First-principles data

With r2SCAN meta-GGA, we obtain for Ca₂RhGa₃ in P6₃/mmc a mean atomic volume of 19.0 A^3/atom.

Calculations on La₃Mn₄Si₄ in I-43m with r2SCAN meta-GGA yield a mean atomic volume of 20.6 A^3/atom.

Calculations on Ag₂Al₃ in P1 with r2SCAN meta-GGA yield a mean atomic volume of 16.4 A^3/atom.

With r2SCAN meta-GGA, we obtain for SrAg₃Al₃ in P2₁/m a mean atomic volume of 20.6 A^3/atom.

Calculations on PuWO₆ in R-3 with r2SCAN meta-GGA yield a mean atomic volume of 14.5 A^3/atom.

Calculations on La₄PdZn in F-43m with r2SCAN meta-GGA yield a mean atomic volume of 29.8 A^3/atom.

Calculations on Fr₂U₃Se₈ in C2/m with r2SCAN+rVV10 yield a mean atomic volume of 38.8 A^3/atom.

Calculations on Zr₄Ir₁₂B₁₅ in P-1 with r2SCAN meta-GGA yield a mean atomic volume of 11.2 A^3/atom.

With r2SCAN meta-GGA, we obtain for Y3Ga5 in Pnma a mean atomic volume of 21.1 A^3/atom.

Calculations on Tl₂Ti₂O₇ in C2/m with r2SCAN meta-GGA yield a mean atomic volume of 14.6 A^3/atom.

Calculations on Mg5Ag in P4/mmm with r2SCAN meta-GGA yield a mean atomic volume of 21.0 A^3/atom.

Calculations on K₂Rh₃S₄ in Fmmm with r2SCAN meta-GGA yield a mean atomic volume of 22.5 A^3/atom.

With r2SCAN meta-GGA, we obtain for MnNi₄Rh in C2/m a mean atomic volume of 11.7 A^3/atom.

With r2SCAN meta-GGA, we obtain for Sc₃Hf₂ in C2/c a mean atomic volume of 23.4 A^3/atom.

Calculations on VCuGaAl in Pmmm with r2SCAN meta-GGA yield a mean atomic volume of 13.3 A^3/atom.

Calculations on RaHg₄ in I4/mmm with r2SCAN meta-GGA yield a mean atomic volume of 30.3 A^3/atom.

Calculations on Ba₂Sr₂Bi₂O in I4/mmm with r2SCAN+rVV10 yield a mean atomic volume of 33.7 A^3/atom.

With r2SCAN+rVV10, we obtain for Y₆Ge₂SbTe₃ in C2/m a mean atomic volume of 28.1 A^3/atom.

Calculations on YMg₃Zn in P2₁/m with r2SCAN meta-GGA yield a mean atomic volume of 23.0 A^3/atom.

Calculations on BaMgPd in P4/nmm with r2SCAN meta-GGA yield a mean atomic volume of 28.5 A^3/atom.

Calculations on Mg₅Al₂ in Ibam with r2SCAN meta-GGA yield a mean atomic volume of 21.2 A^3/atom.

Calculations on Ni₃Pt₂Si₂ in C2/m with r2SCAN meta-GGA yield a mean atomic volume of 12.3 A^3/atom.

Calculations on BaRuPoO₆ in P312 with r2SCAN meta-GGA yield a mean atomic volume of 16.4 A^3/atom.

With r2SCAN meta-GGA, we obtain for Sc₂RhAu in P4/mmm a mean atomic volume of 18.0 A^3/atom.

Calculations on BaAg₂AlS₄ in I222 with r2SCAN meta-GGA yield a mean atomic volume of 22.9 A^3/atom.

Calculations on Sr2Cu3Si2 in C2/m with r2SCAN meta-GGA yield a mean atomic volume of 19.5 A^3/atom.

With r2SCAN meta-GGA, we obtain for Ni₉Sn₂Te in P4/mmm a mean atomic volume of 12.6 A^3/atom.

With r2SCAN meta-GGA, we obtain for Lu₂OsB₆ in Pbam a mean atomic volume of 10.2 A^3/atom.

When BaZnSi (P63/mmc) is measured, the volume is 26.90 Å³/atom (diffraction). With r2SCAN meta-GGA, we obtain for BaZnSi in P-6m2 a mean atomic volume of 26.7 A^3/atom.

Calculations on Y₂MgGeC in P4/mmm with r2SCAN meta-GGA yield a mean atomic volume of 20.2 A^3/atom.

Calculations on CH₃CsN₂O in P2₁2₁2₁ with r2SCAN+rVV10 yield a mean atomic volume of 12.6 A^3/atom.

With r2SCAN meta-GGA, we obtain for La₂ScIn in I4/mmm a mean atomic volume of 29.5 A^3/atom.